Simulation summary

rhombohedral NOSc2 (No. 166) by DFT (r2SCAN) → density of states within about 0.4 eV of the Fermi level 0.257 states/eV per atom
triclinic titanium tantalum niobium carbide Ti4Ta3NbC8 (No. 2), Si dopant on a C site (site 4 of 4), 1 in 16 by SOGGA11 → density of states within about 0.4 eV of the Fermi level 0.320 states/eV per atom
orthorhombic CaCuSn intermetallic (No. 62) by DFT (r2SCAN) → density of states within about 0.4 eV of the Fermi level 0.399 states/eV per atom
orthorhombic iron monoboride (No. 63) by DFT-PBEsol → density of states within about 0.4 eV of the Fermi level 0.787 states/eV per atom, spin polarisation near the Fermi level -51.53 %, largest spin moment on one atom 1.167 μB [measured: FeB (Pnma): ordered moment = 1.1 μB (for Fe, 4 K, magnetisation)]